Hf4Si3GeS4 (space group I-42m); rVV10; mean atomic volume 17.3 Å³ per atom
MgNiCuZn (space group F-43m); PBEsol; mean atomic volume 12.9 Å³ per atom
Na$_2$MnSnSe$_4$ (space group I-4); PBEsol; mean atomic volume 28.1 Å³ per atom
Ti$_3$Cu$_2$ (space group I4/mmm), P = 2 GPa; PBEsol; mean atomic volume 14.2 Å³ per atom
bct silicon (space group I4/mmm); spline MEAM (force field); mean atomic volume 20.8 Å³ per atom; vs experimental value: Si (Fd-3m): volume = 20.02 Å³/atom (diffraction)
SrSnS$_2$ (space group P4/mmm); SCAN; mean atomic volume 26.0 Å³ per atom
La$_2$HfO$_5$ (space group C2/c); r2SCAN; mean atomic volume 15.2 Å³ per atom
Ag$_2$CdSnSe$_4$ (space group I-42m); PET-OMAD-S (machine-learned potential); mean atomic volume 27.2 Å³ per atom
SrSb (space group Immm); PET-OMat-S (machine-learned potential); mean atomic volume 40.0 Å³ per atom
ScSnIO6 (space group P312), -1.2% biaxial strain in the (0001) plane; PBEsol; mean atomic volume 13.9 Å³ per atom
Cu2CdSnSTe3 (space group Cm); HSE06; mean atomic volume 28.0 Å³ per atom
antiperovskite Sr$_3$PbO; LDA; mean atomic volume 25.7 Å³ per atom; vs experimental value: volume = 27.32 Å³/atom (diffraction)
ordered Cd$_{0.8}$Hg$_{0.2}$Se$_{0.2}$Te$_{0.8}$ (space group I-4), ε_[110] = -1.2%, uniaxial; HSE06; mean atomic volume 33.9 Å³ per atom
Mo3W (space group Fm-3m); LDA; mean atomic volume 15.2 Å³ per atom
Cd2MgS2Se (space group Imm2); SCAN+rVV10; mean atomic volume 25.2 Å³ per atom
ordered CdPbAs$_{0.5}$PSb$_{0.5}$ (space group C2); r2SCAN+rVV10; mean atomic volume 29.5 Å³ per atom
SrBiAsO$_6$ (space group P312); r2SCAN; mean atomic volume 14.2 Å³ per atom
As4O7 (space group P-1); LDA; mean atomic volume 12.0 Å³ per atom
bcc sodium, ε$_{biax}$ = -0.75% in the (111) plane; PBEsol (remark: doubtful: the k-mesh, or the interpolation on it, may be too coarse); mean atomic volume 36.0 Å³ per atom; vs experimental value: unstrained Na (Im-3m): volume = 37.98 Å³/atom (78 K, diffraction)
PbTiO$_3$ (lead titanate) (space group P2$_1$/m), ε$_{biax}$ = +1.5% in the (100) plane; r2SCAN; mean atomic volume 15.5 Å³ per atom; vs experimental value: unstrained PbTiO3 (P4mm): volume = 12.62 Å³/atom (298 K, diffraction)
InSe2 (space group C2/m); optPBE-vdW; mean atomic volume 27.7 Å³ per atom
Ti$_2$Pt$_2$InSb (space group I-42d); AM05; mean atomic volume 19.4 Å³ per atom
FeB-type HfSi (space group Pnma); r2SCAN+SOC; mean atomic volume 16.9 Å³ per atom; vs experimental value: volume = 16.97 Å³/atom (diffraction)
CaPbSe$_2$ (space group P4/mmm); PET-OMat-S (machine-learned potential); mean atomic volume 28.4 Å³ per atom